First-principles data

Formula & Space group & Case & lab value & Theory & Result \\
\hline
GaSbO$_{4}$ & P2$_{1}$2$_{1}$2 & gap: HSE06, wavelength: 532, thickness: 500 & - & an independent-particle absorption spectrum (r2SCAN, shifted to HSE06's gap) & V-number 32.8 \\
AgBr & Cmcm & - & AgBr (Fm-3m): volume 24.04 Å³/atom (diffraction) & r2SCAN & atomic volume 23.2 Å³/atom \\